Computed values

- WC-type tantalum carbide (space group P-6m2), at 3 GPa: PBEsol mass per unit volume 14.26 g/cc, average nearest-neighbour interatomic distance 2.251 Å, shortest distance between tantalum and a neighbouring atom 2.251 Å; vs experiment: TaC (fcc, Fm-3m) at ambient pressure: density = 14.5 g/cm³
- ZrO2 (space group Pca21): PBEsol mass per unit volume 6.079 g/cc, average nearest-neighbour interatomic distance 2.066 Å, a 5.257 Å, unit cell dimension b 5.050 Å, lattice constant c 5.071 Å, mean bond length between the Zr site and its 7 nearest neighbours 2.155 Å; vs experiment: a = 5.26, b = 5.068, c = 5.077 Å (diffraction, on the paper's own axes); ZrO2 (phase not stated): density = 5.76 g/cm³
- CrAl5 (space group R-3c): PBE mass per unit volume 3.500 g/cc, average nearest-neighbour interatomic distance 2.682 Å, a 4.873 Å, lattice constant c 25.87 Å, mean bond length between the Cr site and its 12 nearest neighbours 2.745 Å
- TiNbCGe (space group R3m): PBEsol mass per unit volume 6.831 g/cc, average nearest-neighbour interatomic distance 2.284 Å, a 3.084 Å, lattice constant c 19.96 Å, mean bond length between the Ge site and its 12 nearest neighbours 2.939 Å
- Li2ZrSeO6 (space group R3): r²SCAN mass per unit volume 4.695 g/cc, average nearest-neighbour interatomic distance 1.861 Å, a 5.050 Å, lattice constant c 13.46 Å, mean bond length between the Se site and its 6 nearest neighbours 1.800 Å
- B2 RhIn: PBEsol mass per unit volume 11.13 g/cc, average nearest-neighbour interatomic distance 2.763 Å, a 3.190 Å, mean bond length between the Rh site and its 8 nearest neighbours 2.763 Å; vs experiment: a = 3.196 Å (diffraction)
- LiBaTiH6 (space group F-43m): PBE mass per unit volume 2.668 g/cc, average nearest-neighbour interatomic distance 2.006 Å, a 7.902 Å, mean bond length between the Ba site and its 12 nearest neighbours 2.795 Å
- A15 Mo3Pt (space group Pm-3n): PBE mass per unit volume 12.76 g/cc, average nearest-neighbour interatomic distance 2.578 Å, a 5.009 Å, mean bond length between the Pt site and its 12 nearest neighbours 2.800 Å; vs experiment: a = 4.989 Å (A15)
- Bi (bismuth) (space group Im-3m): PBEsol mass per unit volume 11.50 g/cc, average nearest-neighbour interatomic distance 3.397 Å, a 3.923 Å, shortest distance between bismuth and a neighbouring atom 3.397 Å; vs experiment: Bi (rhombohedral, R-3m): density = 9.8 g/cm³ (298 K)
- Cu4GaAsO8 (space group I-4m2): PBEsol mass per unit volume 5.694 g/cc, average nearest-neighbour interatomic distance 1.826 Å, a 5.570 Å, lattice constant c 9.903 Å, mean bond length between the As site and its 4 nearest neighbours 1.730 Å
- Ca2Mg4SbBi3 (space group P3m1): r²SCAN mass per unit volume 5.183 g/cc, average nearest-neighbour interatomic distance 2.979 Å, a 4.725 Å, lattice constant c 15.35 Å, mean bond length between the Sb site and its 7 nearest neighbours 3.061 Å
- indium antimonide-I: r²SCAN mass per unit volume 5.571 g/cc, average nearest-neighbour interatomic distance 2.840 Å, a 6.558 Å, shortest distance between indium and a neighbouring atom 2.840 Å; vs experiment: density = 5770 kg/m³, or 5.77 g/cm³ (cubic -43m), a = 6.479 Å (zincblende)
- Mg3NiSi2O8 (space group Pmc21): PBEsol mass per unit volume 3.662 g/cc, average nearest-neighbour interatomic distance 1.760 Å, a 5.966 Å, unit cell dimension b 4.757 Å, lattice constant c 10.09 Å, mean bond length between the Ni site and its 6 nearest neighbours 2.104 Å
- NaBiSe2 (space group R-3m): r²SCAN mass per unit volume 6.033 g/cc, average nearest-neighbour interatomic distance 2.976 Å, a 4.197 Å, lattice constant c 21.10 Å, mean bond length between the Na site and its 6 nearest neighbours 3.032 Å; vs experiment: NaBiSe2 (NaCl type, disordered cations, Fm-3m): density = 6.4 g/cm³ (powder, pycnometer)
- Cu2Se (copper(I) selenide) (space group Pn-3m): PBEsol mass per unit volume 5.031 g/cc, average nearest-neighbour interatomic distance 2.227 Å, a 5.143 Å, mean bond length between the Se site and its 4 nearest neighbours 2.227 Å; vs experiment: Cu2Se (cubic C1, Fm-3m): density = 6.84 g/cm³
- SiBiI (space group P3m1): rev-vdW-DF2 mass per unit volume 6.657 g/cc, average nearest-neighbour interatomic distance 2.874 Å, a 4.008 Å, lattice constant c 6.524 Å, mean bond length between the Bi site and its 3 nearest neighbours 2.745 Å
- thiospinel ZnCo2S4, +2% [001] uniaxial strain: PBEsol mass per unit volume 4.799 g/cc, average nearest-neighbour interatomic distance 2.246 Å, shortest S nearest-neighbour distance 2.234 Å, longest S bond length in the first coordination shell 2.323 Å, ⟨ε⊥⟩ -0.639 %
- YScTa2O8 (space group P2): LDA mass per unit volume 7.443 g/cc, average nearest-neighbour interatomic distance 1.953 Å, a 4.964 Å, unit cell dimension b 5.482 Å, lattice constant c 5.129 Å, angle between the a and c axes of the conventional cell 94.50 deg
- AlPb2TaO6 (space group Amm2): PBE mass per unit volume 9.487 g/cc, average nearest-neighbour interatomic distance 2.083 Å, a 7.908 Å, unit cell dimension b 5.637 Å, lattice constant c 5.641 Å, mean bond length between the Al site and its 6 nearest neighbours 1.981 Å
- In (indium) (space group I4/mmm): PBE mass per unit volume 6.951 g/cc, average nearest-neighbour interatomic distance 3.345 Å, a 3.345 Å, lattice constant c 4.903 Å, shortest distance between indium and a neighbouring atom 3.345 Å; vs experiment: density = 7.289 g/cm³ (293 K), a = 3.251, c = 4.947 Å (diffraction)
- WReSSe3 (space group P3m1): PBE+D3(BJ) mass per unit volume 9.435 g/cc, average nearest-neighbour interatomic distance 2.489 Å, a 3.204 Å, lattice constant c 12.65 Å, mean bond length between the Re site and its 6 nearest neighbours 2.529 Å
- W3HfS4Se4 (space group P-6m2): PBE+D3(BJ) mass per unit volume 8.334 g/cc, average nearest-neighbour interatomic distance 2.505 Å, a 3.301 Å, lattice constant c 24.79 Å, mean bond length between the Hf site and its 6 nearest neighbours 2.502 Å
- rhombohedral double perovskite Ba2BiTaO6, biaxial ε∥ = +0.8%, (10-10) plane: PBEsol (remark: doubtful: the cells may differ in a second way, such as a distortion that only some of them made, so their differences needn't come from the stated change) mass per unit volume 8.040 g/cc, average nearest-neighbour interatomic distance 2.171 Å, strain component in the direction normal to (10-10) -1.359 %
- HfGeO4 (hafnium germanate) (space group P-4m2): r²SCAN mass per unit volume 8.328 g/cc, average nearest-neighbour interatomic distance 1.931 Å, a 3.414 Å, lattice constant c 5.391 Å, mean bond length between the Ge site and its 4 nearest neighbours 1.902 Å
- Ge2BiScO5 (space group P3m1): rev-vdW-DF2 mass per unit volume 6.086 g/cc, average nearest-neighbour interatomic distance 2.083 Å, a 3.299 Å, lattice constant c 13.87 Å, mean bond length between the Bi site and its 3 nearest neighbours 2.386 Å
- CdSn2O5 (space group Cmcm): PBE mass per unit volume 6.062 g/cc, average nearest-neighbour interatomic distance 2.080 Å, a 3.986 Å, unit cell dimension b 10.88 Å, lattice constant c 10.86 Å, mean bond length between the Cd site and its 6 nearest neighbours 2.331 Å
- AlN (aluminum nitride) (space group P-6m2), starting model isostructural with WC: rVV10 mass per unit volume 3.728 g/cc, average nearest-neighbour interatomic distance 2.095 Å, a 2.852 Å, lattice constant c 2.592 Å, shortest distance between aluminum and a neighbouring atom 2.095 Å; vs experiment: AlN (2H, P63mc): density = 3.26 g/cm³
- ReTe2 (rhenium ditelluride) (space group Pa-3), biaxial ε∥ = +1.6%, (110) plane: PBE mass per unit volume 10.16 g/cc, average nearest-neighbour interatomic distance 2.714 Å, shortest Te nearest-neighbour distance 2.700 Å, longest Te bond length in the first coordination shell 3.053 Å, strain component in the direction normal to (110) -1.169 %; vs experiment: unstrained ReTe2 (orthorhombic, Pbca): density = 9.712 g/cm³ (calculated from lattice constants)
- Ba2ScNbO6 (space group P4/mmm): PBE mass per unit volume 5.858 g/cc, average nearest-neighbour interatomic distance 2.190 Å, a 4.146 Å, lattice constant c 8.386 Å, mean bond length between the Nb site and its 6 nearest neighbours 2.032 Å
- InAlN2 (space group P3m1): PBEsol mass per unit volume 5.480 g/cc, average nearest-neighbour interatomic distance 1.953 Å, a 3.304 Å, lattice constant c 5.442 Å, average Al-site bond length (first coordination sphere) 1.868 Å
- W3SnS4Te4 (space group P3m1): r2SCAN+D3(BJ) mass per unit volume 7.968 g/cc, average nearest-neighbour interatomic distance 2.598 Å, a 3.376 Å, lattice constant c 27.63 Å, mean bond length between the Sn site and its 6 nearest neighbours 2.953 Å
- HfTa2Si6 (space group C222): PBE mass per unit volume 8.648 g/cc, average nearest-neighbour interatomic distance 2.604 Å, a 4.869 Å, unit cell dimension b 8.375 Å, lattice constant c 6.676 Å, mean bond length between the Hf site and its 10 nearest neighbours 2.748 Å